Computed values

| compound | symmetry | case | theory | remark | highest zone-center phonon frequency [cm-1] | observed |
|---|---|---|---|---|---|---|
| In6N4PSb | P3m1, no. 156 | - | r2SCAN meta-GGA | without LO-TO splitting | 561 | - |
| CaCs2MgP2 | P-4m2, no. 115 | - | PET-MAD-S 1.6 (machine-learned potential) | without LO-TO splitting | 296 | - |
| V3W | Fm-3m | - | HSE06 hybrid DFT | without LO-TO splitting | 282 | - |
| Ti3W5 | Im-3m, no. 229 | - | r2SCAN meta-GGA | without LO-TO splitting | 290 | - |
| Ba3BN3 | P4/mmm | - | PET-MAD-S 1.6 (machine-learned potential) | without LO-TO splitting | 1653 | - |
| YPd5Sb | P4/mmm | - | SevenNet-0 (machine-learned potential) | without LO-TO splitting | 179 | - |
| MoP | P-6m2, no. 187 | (11-20) biaxial strain, ε = +1% | HSE06 hybrid DFT | without LO-TO splitting | 415 | unstrained MoP (P-6m2): highest zone-centre phonon 409 cm⁻¹ (single crystal, Raman at room temperature) |
| In2La2Se3Te | Pm, no. 6 | - | PET-OMAD-S (machine-learned potential) | without LO-TO splitting | 174 | - |